- AtCl4Rb5 in C2/m: r²SCAN shifted to the HSE06 gap+SOC long-wavelength refractive index 1.62, ε_inf 2.63, 589 nm refractive index 1.65, long-wavelength birefringence 0.006, optical birefringence at 589 nm 0.008, Abbe number (νd) 31
- LiO2 in Immm: r²SCAN occupation n_2p per O atom 4.2, EF-referenced center of mass of the occupied O 2p partial DOS -4.74 eV
- Ba3Cu2P4Zn2 in P-3m1: r²SCAN interband imaginary permittivity ε″ at 0.5 eV 0.20, interband imaginary permittivity ε″ at 0.75 eV 0.08, interband imaginary permittivity ε″ at 1 eV 0.27, interband imaginary permittivity ε″ at 1.25 eV 2.0, interband imaginary permittivity ε″ at 1.5 eV 2.4, interband imaginary permittivity ε″ at 2 eV 10
- PdPtAg2 in P63/mmc: r²SCAN interband imaginary permittivity ε″ at 3 eV 10, interband imaginary permittivity ε″ at 5 eV 4.9
- B4Ti3Zn in Pmmm: r²SCAN elastic stiffness C44 206 GPa, elastic stiffness C55 211 GPa, elastic stiffness C66 238 GPa
- La2NpO6 in C2/m: r²SCAN+U valence band edge splitting ΔEv between spin channels 0.56 eV, spin splitting between the conduction band edges 0.51 eV
- K2Pu2Se6U in C2/m: r²SCAN+rVV10 magnetic moment at the U site 2.04 μ_B, magnetic moment at the Pu site 4.81 μ_B
- FeFrTe2 in Immm: r²SCAN+rVV10 unsigned on-site spin magnetic moment (Fe, w/ SOC) 3.34 μ_B
- Si4V3Zr2 in P21/c: r²SCAN elastic stiffness C46 -3.3 GPa
- Ag3BaSn in I4mm: r²SCAN occupation n_5p per Ba atom 6.0, EF-referenced center of mass of the occupied Ba 5p partial DOS -13.90 eV, occupation n_4d per Ag atom 9.9, EF-referenced center of mass of the occupied Ag 4d partial DOS -4.80 eV, occupation n_5s per Sn atom 1.6, EF-referenced center of mass of the occupied Sn 5s partial DOS -7.37 eV
- Mn6P4Sc in P-6m2: r²SCAN bulk modulus B 119 GPa
- Ag2BBaSe4 in I-42m: r²SCAN ε′(633 nm) 3.5, imaginary part of the dielectric function at 633 nm 1.2
- Zr(SeO3)2 in P-3m1: HSE06 theoretical band gap 5.4 eV
- BaIn2Zn2 in I4/mmm: r²SCAN Bader volume averaged over Ba sites 27.7 Å³, Bader volume averaged over Zn sites 21.9 Å³, Bader volume averaged over In sites 27.3 Å³
- La2Rh in Cmcm: r²SCAN La 5d contribution to N(EF) in states per eV per La atom 0.98, La 4f contribution to N(EF) in states per eV per La atom 0.097, Rh 4d contribution to N(EF) in states per eV per Rh atom 0.21
- Pt5Ta4Zn in P4/mmm: r²SCAN g(EF) 0.37 per eV per atom
- Cl6CsU in R-3m: r²SCAN+U electron effective mass in the ab plane 5.8 m_e, me* along c 17 m_e
- HLaNiSi in P4/nmm: r²SCAN La 5d contribution to N(EF) in states per eV per La atom 0.83, La 4f contribution to N(EF) in states per eV per La atom 0.10, Ni 3d contribution to N(EF) in states per eV per Ni atom 0.65, Si 3p contribution to N(EF) in states per eV per Si atom 0.45, H 1s contribution to N(EF) in states per eV per H atom 0.024
- AgAuScZn in F-43m: r²SCAN unscreened intraband plasma energy 5.72 eV, lowest plasmon energy 12.01 eV, plasmonic figure of merit −ε′/ε″ at 633 nm 1.1, solar absorptivity of the opaque material 34 %, daylight transmission at 10 nm thickness 48 %, mean imaginary part of the interband dielectric function from 800 to 2500 nm 34
- Cs2S4Sn in C2/m: r²SCAN+rVV10 conduction-band effective mass 0.90 m_e
- HfMo in Imma: r²SCAN Hf 5d contribution to N(EF) in states per eV per Hf atom 0.71, Mo 4d contribution to N(EF) in states per eV per Mo atom 0.75
- K2Pd3S6U in Fmmm: r²SCAN crystallographic density Dx 4.72 g/cm3
- OPdY3 in Cmcm: r²SCAN (remark: metallic, and in good metals electrons carry most of the heat) B/G 2.65, longitudinal elastic wave velocity (vl) 4.66 km/s, transverse elastic wave velocity vt 2.34 km/s, mean sound velocity vm 2.62 km/s, T_Debye 284 K, theoretical minimum κL 0.69 W m-1 K-1
- CsI3 in Pnma: HSE06 theoretical smallest direct gap 2.76 eV, theoretical energy gap including spin-orbit interaction 2.48 eV, theoretical direct gap Eg,dir with spin-orbit coupling included 2.50 eV [experiment: band gap = 1.79 eV (single crystal)]